Calculated properties

r²SCAN predicts that VTiB2P (R3m) has a formation enthalpy of -0.8 eV atom⁻¹. r²SCAN predicts that ScRa2AsO6 (Fm-3m) has a calculated Eg of 3.1 eV. vdW-DF3-opt2 predicts that LaO (P4/nmm) has a net spin moment of 0.0 μ_B/atom. r²SCAN gives Tl2HfF6 (P-3m1) an electronic dielectric constant of 2.88, a lowest optic-mode frequency ω_opt,min of 37 1/cm, a wavenumber of the highest vibrational mode at the Brillouin zone center with TO–LO splitting of 582 1/cm, a maximum principal refractive index n_max of 1.71 and a largest principal component of the Born dynamical charge on hafnium of 4.96 e. r²SCAN gives ICl (P21/c) a principal EFG component Vzz at Cl of 34.60 10²¹ V/m², an asymmetry parameter of the electric field gradient at the chlorine site of 0.06, a NQR frequency ν(³⁵Cl) of 34.19 MHz and a magnitude of the quadrupole coupling constant (QCC) of ³⁵Cl of 68.34 MHz. r2SCAN+rVV10 gives K2NiF6 (Fm-3m) a static dielectric constant ε0 of 4. r2SCAN+rVV10 with independent particles and HSE06's gap, at 589 nm predicts that Cs2Ge2Se5 (C2/c) has a Δn at 589 nm (for hν < direct Eg) of 0.046 and a refractive index at 589 nm (for photon energies below the direct gap) of 2.36. HSE06 predicts that stannite CdCu2SiTe4 has a calculated Eg of 1.3 eV. r2SCAN, for the best-conducting or the mean polarisation gives NiAs-type titanium monoselenide an energy of the first plasmon for the polarisation of highest conductivity or averaged over polarisations of 20.43 eV. r²SCAN predicts that InBa (Cmcm) has an average volume per atom of 36 Å3/atom. r2SCAN+rVV10 predicts that Ba4Sb3 (I-43d) has a net spin moment of 0.0 μ_B/atom. r²SCAN predicts that ScRhPd4H4 (Cmmm) has a r2SCAN electron-phonon resistivity at 300 K in the lowest-resistivity direction of 46.47 μΩ-cm, a resistivity ratio of the least conductive to the most conductive direction at the r2SCAN level of 1.98, an electrical resistivity due to phonon scattering at 77 K, calculated with Ziman's formula and the r2SCAN functional of 8.21 μΩ-cm, a temperature coefficient of the phonon-limited resistivity at 300 K of 0.421 % per K, a Drude mean free time of electrons at 300 K from the r2SCAN functional of 5.6 fs and a plasma energy ħω_p (r2SCAN) of 3.69 eV. r²SCAN gives NaTiO5P (Cc) a density of 3.35 g/cc, a ΔE vs. competing phases of -16 meV per atom and a cohesive energy per atom of 5.73 eV atom⁻¹. When NbTl3S4 (I-43m) is measured, the band gap is 2.58 eV. r²SCAN gives NbTl3S4 (I-43m) a calculated smallest direct gap of 2.73 eV. As measured, LuCu2In (Fm-3m) has a volume of 17.24 Å³/atom (diffraction). r²SCAN gives Heusler LuCu2In (Fm-3m) an average volume per atom of 17 Å3/atom. r²SCAN gives ZrFeTe (F-43m) a formation enthalpy of -0.4 eV atom⁻¹. r2SCAN+D4 predicts that RhBiS (Pca21) has a formation enthalpy of -0.5 eV atom⁻¹. r2SCAN+rVV10 gives LiAlF4 (Cmmm) a lowest optic-mode frequency ω_opt,min of 81 1/cm, a wavenumber of the highest vibrational mode at the Brillouin zone center with TO–LO splitting of 841 1/cm and a total hyperbolic bandwidth of 540 1/cm. a fit to the RPA's screening (on r2SCAN's bands) gives GaTl2KF6 (Fm-3m) a reciprocal screening length of 1.31 Å⁻¹. r²SCAN predicts that AlAg3 (Fm-3m) has an average volume per atom of 17 Å3/atom. r²SCAN predicts that Rb2N3Br (I4/mmm) has an average volume per atom of 25 Å3/atom. r2SCAN+rVV10 with independent particles and HSE06's gap gives InAlSb2 (P-4m2) (gap: HSE06, wavelength: 589, thickness: 500) an ε∞ (IPA) of 11.47. r2SCAN+rVV10 predicts that Zn2SiSe4 (I-4) has a density of 4.93 g/cc, a ΔE vs. competing phases of 13 meV per atom and a cohesive energy per atom of 3.39 eV atom⁻¹. As measured, SiC (P63mc) has a band gap of 3.2 eV (2H). r²SCAN gives 2H-silicon carbide a calculated Eg of 2.6 eV. GGA-PBE gives InZn2Y2 (P4/mbm) a density of 6.11 g/cc, a ΔE vs. competing phases of 1 meV per atom, a cohesive energy per atom of 3.03 eV atom⁻¹ and a DOS at the Fermi level of 0.75 per eV per atom. linear response in PBEsol gives KRuAs (P4/nmm) a λe-ph of 0.19. r2SCAN+rVV10 gives Li3HS (Pm-3m) a density of 1.66 g/cc, a ΔE vs. competing phases of 51 meV per atom and a cohesive energy per atom of 3.10 eV atom⁻¹. r²SCAN gives SmO2H (R3m) an average volume per atom of 14 Å3/atom. r²SCAN gives Y2SbS (R-3m) a formation enthalpy of -1.8 eV atom⁻¹. r2SCAN, from the Fermi surface gives In2Pd4S (P4/mmm) a mean plasma frequency of 3.92 eV. HSE06 predicts that TmCsS2 (P63/mmc) (remark: 4f levels left out) has a calculated Eg of 3.1 eV. r2SCAN+rVV10 gives RbMnS2 (C2/c) a formation enthalpy of -1.1 eV atom⁻¹.